Within N12, HgZnSSe (space group #8) is found to have a hole effective mass (harmonic mean over directions) of 0.150 m_e.
A Cu dopant on a Zn site (Cu_{Zn}) (site 6 of 8) in Zn₈S₃Te₅ (space group #6) (site fraction 1/16) was studied in SG4, where its substitutional energy equals 0.85 eV.
A neutral Ga interstitial in Ga3AlSb4 (space group P-4m2) (32-atom cell, from the pure elements) was studied in r²SCAN+D4, where its E_form equals 2.16 eV.
A neutral Zn vacancy (V_{Zn}) (site 2 of 4) in Mg₃IrZn₈ (space group #8) (36 atoms/cell) was studied in r2SCAN, where its average DOS within approximately ±0.4 eV of the Fermi level equals 0.200 states/eV per atom.
Fe₄Pd₅ (space group #139) was studied in r2SCAN, where its cell length a equals 7.930 angstrom and its unit-cell edge length c equals 3.976 angstrom.
Within EAM (force field), TaCu2 (space group P6/mmm) is found to have a C44 of 35.53 GPa, a νH of 0.331, a polycrystalline longitudinal sound velocity of 4.088 km s⁻¹, a transverse wave speed cT in a polycrystalline solid of 2.057 km s⁻¹ and a Debye temperature ΘD from the average sound velocity of 286.9 K.
Ni substituting for B in CuBS2 (space group I-42d) (1 in 10) was studied in r2SCAN, where its substitutional energy equals 0.37 eV.
A neutral O vacancy (site 3 of 3) in NaLa2IrO6 (space group P21/c) (40-atom cell) was studied in vdW-DF2, where its total spin magnetic moment of the cell equals 6 Bohr magnetons and its largest single-site spin moment (m_max) equals 0.957 Bohr magnetons.
Within PBEsol, orthorhombic gadolinium nickelate is found to have a cell volume per atom of 10.5 Å3/atom.
Within HISS, the (110) surface of Hf2NbGa (space group P4/mmm) (9.7 Å film) is found to have a work function φ of 4.47 eV.
Within PBEsol, Ba₄SnP (space group #123) is found to have an average DOS within approximately ±0.2 eV of the Fermi level of 0.693 states/eV per atom, a Hill shear modulus of 10.03 GPa, a Hill Young's modulus EH of 26.60 GPa, a C11 of 40.16 GPa, a C12 of 22.78 GPa and a C13 of 12.83 GPa.
The (10-10) surface of CsKNa2Te2 (space group P-3m1) (4.6 Å film) was studied in HSE12, where its E_vac − E_CBM equals 1.82 eV.
Na4InBr5 (space group I4/m) was studied in HISS+SOC, where its computed band gap Eg equals 3.48 eV.
Si₄Ge₃Sn (space group #8) was studied in PET-OMat-S (machine-learned potential), where its cell volume per atom equals 23.3 Å3/atom.
A (010) slab of Ti₃Pt₂PdZn₂Al (space group #38) (thickness t = 6.4 Å) was studied in HSE06, where its work function φ equals 4.47 eV.
The (010) surface of PdAg4Sn (space group C2/m) (4.3 Å film) was studied in r2SCAN, where its mean nearest-neighbour distance equals 2.788 angstrom, its slab thickness between the outermost nuclei equals 2.388 angstrom and its shortest nearest-neighbor distance equals 2.783 angstrom.
Within MACE-MPA-0 (machine-learned potential), La₄Hf₃O₁₂ (space group #148) is found to have a formation enthalpy of -3.69 eV/atom.
Within rMS-RPBEl, a (110) slab of SrTl (space group #221) (thickness t = 17.0 Å) is found to have a work function φ of 2.76 eV.
Within EAM (force field), Ta₃Ni₂ (space group #139) (remark: without LO-TO splitting) is found to have a highest phonon wavenumber at q = 0 (without LO–TO splitting) of 216 cm-1.
Within HSE06, Li₄Ca₂MgSi₂N₆ (space group #12) is found to have a cell length a of 5.870 angstrom, a b-axis length of 9.760 angstrom, a unit-cell edge length c of 5.589 angstrom and a β angle of the conventional unit cell of 94.90 deg. Measurements on it find a = 5.906, b = 9.817, c = 5.611 Å (single crystal, 293 K, single-crystal X-ray diffraction, on the paper's own axes).
The (11-20) surface of ZnInAsSe (space group R3m) (8.3 Å film) was studied in HISS, where its E_vac − E_CBM equals 3.69 eV.
An O dopant on a F site (O_{F}) (site 1 of 2) in AgBF₄ (silver tetrafluoroborate) (space group #63) (site fraction 1/24) was studied in PBEsol, where its computed largest eigenvalue gap in the neighborhood of the Fermi level equals 2.446 eV and its computed HOMO-LUMO gap equals 0.286 eV.
A C dopant on a N site (C_{N}) (site 4 of 4) in Ga₃AlN₄ (space group #160) (site fraction 1/16) was studied in PBEsol+SOC (remark: doubtful: the moment doesn't fit the electron count, so bands are partly filled on this k-mesh), where its total spin magnetic moment of the cell equals 0.575 Bohr magnetons, its largest single-site spin moment (m_max) equals 0.163 Bohr magnetons and its maximum on-site orbital magnetic moment (absolute value) equals 0.000 Bohr magnetons.
Within r2SCAN, a neutral C vacancy (V_{C}) (next to 1 Ge and 3 Si) in Ge₆Si₅C₃ (space group #8) (28 atoms/cell) is found to have an average nearest-neighbor outward relaxation at the defect site of -0.188 angstrom and a maximum host-atom displacement of 1.170 angstrom.